Computed values

[r²SCAN] tetragonal Rb2TeCl4I2 (I4/m): V/N = 36.5 Å^3/atom
[rVV10] SrGe2BrCl5 (Cm) (remark: doubtful): electron effective mass = 0.72 m_e
[DFT-LDA] tetragonal Ni2AgZn (P4/mmm) (remark: without LO-TO splitting): top zone-centre optical mode = 271 cm-1
[r²SCAN] Sn3Si4C3 (R3m), +2% biaxial strain in the (0001) plane (remark: doubtful): DOS within ~0.2 eV of EF = 0.109 states/eV per atom, E_strained − E_unstrained = 7.780 meV per atom
[r2SCAN+D4] Cs3KRb2Au3Cl3 (Cm): highest zone-center phonon frequency of the computed cell = 122.8 cm-1, excess enthalpy over a mechanical mixture of R3m CsRbAuCl and R3m CsKAuCl = 0.857 meV per atom
[DFT-LDA] monoclinic PbCd3S4 (Cm): V/N = 24.7 Å^3/atom
[HSE] hexagonal TiZn3 (P63/mmc) (remark: doubtful: it includes the strain energy of another functional's geometry): formation energy from the elements = -0.16 eV per atom
[r2SCAN+rVV10] monoclinic Na2TeBr3Cl3 (Cm): electron effective mass = 1.11 m_e
[GGA-PBEsol] YScGe (P4/nmm): formation energy from the elements = -0.78 eV per atom
[EV93] triclinic In2LuAlSe4S2 (P1): directionally averaged hole effective mass (harmonic mean) = 0.796 m_e
[MS-B86bl] trigonal B3PAsSb (P3m1): directionally averaged hole effective mass (harmonic mean) = 0.272 m_e
[r²SCAN] LuVN2 (P63/mmc) (remark: doubtful: the gap is so narrow that the bands may be crossed or inverted): theoretical Eg = 0.05 eV
[DFT-LDA] hexagonal AgCu2Sn2 (P-6m2): C33 = 183.2 GPa, C44 = 8.16 GPa, Poisson's ratio (Voigt–Reuss–Hill average) = 0.441
[PBEsol+DMFT] orthorhombic La2RuGe (Amm2): largest paramagnetic-state d-shell local moment at long times = 0.000 μ_B, max. instantaneous d moment = 1.478 μ_B, quasiparticle mass renormalisation = 1.046
[HSE] orthorhombic YScSn2 (Amm2): lowest zone-center optical phonon frequency (negative if imaginary) = 72.09 cm-1
[GGA-PBEsol] Zr3C2N (I4/mmm): ab-plane ρ × λ = 13.80 10⁻¹⁶ Ω m², bulk resistivity × MFP, c direction = 13.95 10⁻¹⁶ Ω m², Poisson's ratio (Voigt–Reuss–Hill average) = 0.204, polycrystalline longitudinal sound velocity = 8.424 km s⁻¹, polycrystalline transverse sound velocity = 5.135 km s⁻¹, Debye temperature ΘD from the average sound velocity = 729.0 K
[SG4] AlB4P3As2 (R3m): C44 = 59.70 GPa, Poisson's ratio (Voigt–Reuss–Hill average) = 0.237, theoretical Vickers hardness (Hv, empirical model) = 12.49 GPa, polycrystalline longitudinal sound velocity = 7.988 km s⁻¹, polycrystalline transverse sound velocity = 4.687 km s⁻¹, Debye temperature ΘD from the average sound velocity = 645.0 K
[optB88-vdW] hexagonal TaPd3 (P63/mmc): formation energy from the elements = -0.44 eV per atom; vs observed: TaPd3 (I4/mmm): formation enthalpy = -144.4 kJ/mol (direct synthesis calorimetry at 1473 K)
[vdW-DF-cx] orthorhombic Cd2Pb3S3Se2 (Imm2): electron effective mass = 0.84 m_e
[HSE06+D3(BJ)] TlGa3O4Cl4 (Fmm2): electron effective mass = 0.36 m_e
[MACE-MPA-0 (machine-learned potential)] orthorhombic ZrNi5 (Cmmm): lowest zone-center optical phonon frequency (negative if imaginary) = 122.8 cm-1
[r²SCAN] Na2LiMoF6 (Fm-3m) (remark: doubtful): directionally averaged hole effective mass (harmonic mean) = 5.470 m_e
[HISS] triclinic MnCr2Se4 (P-1), -1% equibiaxial strain in (001) (remark: doubtful): V/N = 20.5 Å^3/atom
[HSE] tetragonal Mg2PtPd (P4/mmm): DOS within ~0.2 eV of EF = 0.184 states/eV per atom, mean magnitude of the group velocity on the Fermi surface = 13.10 10⁵ m/s, G_VRH = 57.32 GPa, E_Hill = 147.6 GPa, C11 = 203.0 GPa, C12 = 57.18 GPa
[vdW-DF2] orthorhombic Ba2Ga2O5 (Imma): theoretical Eg = 1.11 eV
[r²SCAN] tetragonal TiCuSiP (P4/nmm), in the unit cell of ZrCuSiP: phonon contribution to the basal-plane electrical resistivity at room temperature = 25.13 μΩ cm, e-ph resistivity at room temperature (I ∥ c) = 73.49 μΩ cm, EPC constant λ = 0.259, mean free path of electrons at room temperature = 8.899 nm
[B3LYP] K3Cu3As2 (R-3m), on the lattice of K3Cu3P2: theoretical Eg (direct) = 2.539 eV
[r2SCAN+SOC] tetragonal AuIn3As2Te2 (P-4m2), applied [110]–[001] shear of +6.75% (remark: doubtful: so small a gap may close between the k-points): theoretical Eg = 0.03 eV
[TPSS] KNaLi2S2 (P4mm): theoretical Eg = 2.98 eV
[GGA-PBEsol] rhombohedral BaPdHgGa (R3m): lowest zone-center optical phonon frequency (negative if imaginary) = 66.20 cm-1
[HSE] orthorhombic TiZr2Pt (Ama2), in the unit cell of TiNb2Pt: theoretical Eg = 0.00 eV
[r²SCAN] Y2AlC (R-3m): DOS within ~0.2 eV of EF = 0.624 states/eV per atom, mean magnitude of the group velocity on the Fermi surface = 3.360 10⁵ m/s